Calculated properties

In2Ga4NSb5 in P3m1 by PET-OMAD-S (machine-learned potential) => formation enthalpy 0.11 eV per atom
TaVO5 in I4mm by DFT (r2SCAN) (remark: doubtful: it includes the strain energy of another functional's geometry) => formation enthalpy -2.58 eV per atom
Sc2Ge2Se5 in P-3m1 by DFT-LDA => formation enthalpy -1.03 eV per atom
Mo4Se5Te3 in P3m1 by PBE+D3(BJ) => formation enthalpy -0.50 eV per atom
In4PAs2Sb in Pm by PBE+D3 => formation enthalpy -0.20 eV per atom
CsAlO2 in Fd-3m by WC => formation enthalpy -2.56 eV per atom
CsRbW4S12 in F-43m by LAK (remark: doubtful: it includes the strain energy of another functional's geometry) => formation enthalpy -0.51 eV per atom
Zr4S7Se in R3m by DFT (PBE) => formation enthalpy -1.53 eV per atom
YSc3O6 in R3 by MACE-MPA-0 (machine-learned potential) => formation enthalpy -3.66 eV per atom
SnMoS4, sheet by SevenNet-l3i5 (machine-learned potential) => formation enthalpy -0.39 eV per atom
rock-salt HfN in Fm-3m by SevenNet-0 (machine-learned potential) => formation enthalpy -1.78 eV per atom; vs measured: formation enthalpy -88.24 kcal/mol, or -1.913 eV/atom (cubic)
PbSi5C5Sn in P3m1 by DFT (PBEsol) => formation enthalpy 0.19 eV per atom
HfMn2 in P63/mmc by DFT (r2SCAN) (remark: doubtful: it includes the strain energy of another functional's geometry) => formation enthalpy 0.05 eV per atom; vs measured: formation enthalpy -61 kJ/mol (give or take 0.021, by direct synthesis calorimetry)
VWS4 in P-6m2 by MACE-MPA-0 (machine-learned potential) (remark: doubtful: it includes the strain energy of another functional's geometry) => formation enthalpy -0.80 eV per atom
Pb2ZrGeO6 in Amm2 by MACE-MPA-0 (machine-learned potential) => formation enthalpy -2.07 eV per atom
PdNi6AgIn4 in Pmm2 by PW91 (remark: doubtful: it includes the strain energy of another functional's geometry) => formation enthalpy 0.03 eV per atom